DFT results

formula & symmetry & system & functional & remark & result & observed \\
\hline
rhombohedral Sc$_5$In$_2$N$_7$ & R$\bar{3}$m, No. 166 & +1.5% biaxial strain in the (0001) plane & PBE & - & atomic volume 12 Å³ per atom & - \\
Zr8Mo4CN3 & P-3m1 & at 8 GPa & r2SCAN & - & lattice parameter a 3.149 angstrom; c 28.68 angstrom; density 7.872 g/cc; average nearest-neighbor distance 2.416 angstrom; shortest Zr–X distance (X in the first shell) 2.256 angstrom; maximum first-shell bond length around zirconium 2.269 angstrom & - \\
tetragonal CaMgH$_4$ & P4/mmm, No. 123 & - & PET-MAD-S 1.6 (machine-learned potential) & - & formation enthalpy -0.4 eV/atom & - \\
VReS4 & P-3m1 & +1% biaxial strain in the (0001) plane & optB88-vdW & - & D(E) averaged from about 0.4 eV below to about 0.4 eV above E$_F$ 0.683 states/eV per atom; electron spin polarization in an energy window around E$_F$ -7.93 %; maximum spin magnetic moment on a single atom 0.651 μB & - \\
rhombohedral NiFe & R$\bar{3}$m, No. 166 & +1.6% biaxial strain in the (0001) plane & EAM (force field) & - & strain energy 5.946 meV/atom; half-trace of the in-plane stress tensor (compression negative) 5.201 GPa & - \\
Pd4GeSi3 & R3 & - & PBE & - & D(E) averaged from about 0.2 eV below to about 0.2 eV above E$_F$ 0.305 states/eV per atom & - \\
ZrSSe & - & atomically thin sheet & PBE & doubtful & ionization potential 5.8 eV & - \\
cubic AlIn$_3$Bi$_4$ & P$\bar{4}$3m, No. 215 & - & SevenNet-l3i5 (machine-learned potential) & - & Voigt–Reuss–Hill shear modulus 8.78 GPa; isotropic Young's modulus in the Voigt–Reuss–Hill (VRH) scheme 24.19 GPa; c$_{11}$ 41.12 GPa; c$_{12}$ 28.73 GPa; c$_{44}$ 11.10 GPa; Poisson's ratio (Hill) 0.377 & - \\
tetragonal ScAlO$_3$ & I4/mcm, No. 140 & - & SevenNet-0+D3(BJ) (machine-learned potential) & - & formation enthalpy -3.2 eV/atom & - \\
hexagonal Hf$_3$C$_2$ & P6$_3$/mmc, No. 194 & - & LDA & - & D(E) averaged from about 0.2 eV below to about 0.2 eV above E$_F$ 0.258 states/eV per atom & - \\
Cd5S3Se2 & R3m & -1% biaxial strain in the (0001) plane & r2SCAN & - & minimum optical phonon frequency ω$_{min}$ at the Γ point (imaginary modes negative) 24.34 cm^-1 & - \\
triclinic MnAlO$_3$ & P$\bar{1}$, No. 2 & +2.4% biaxial strain in the (001) plane & MACE-MPA-0 (machine-learned potential) & - & strain energy 12.49 meV/atom; half-trace of the in-plane stress tensor (compression negative) 8.290 GPa & - \\
tetragonal EuFe$_2$As$_2$ & I4/mmm, No. 139 & - & PBE & - & net magnetization 1.4 Bohr magnetons per atom & EuFe2As2 (Fmmm): saturation moment per atom = 1.4 μB (in a saturating field, along c, 2 K, SQUID magnetometry) \\
trigonal Zn$_2$SeTe & P3m1, No. 156 & - & PBE & - & direction-averaged hole mass m$_h$ (harmonic mean) 0.203 m_e; Voigt–Reuss–Hill shear modulus 23.91 GPa; isotropic Young's modulus in the Voigt–Reuss–Hill (VRH) scheme 61.71 GPa; c$_{11}$ 82.62 GPa; c$_{12}$ 35.57 GPa & - \\
hexagonal W$_3$MoSe$_8$ & P$\bar{6}$m2, No. 187 & - & rev-vdW-DF2 & - & lattice parameter a 3.302 angstrom; c 26.21 angstrom; density 8.584 g/cc; average nearest-neighbor distance 2.542 angstrom & - \\
chalcopyrite CdSnAs2 & I-42d & - & r2SCAN & - & atomic volume 28 Å³ per atom & - \\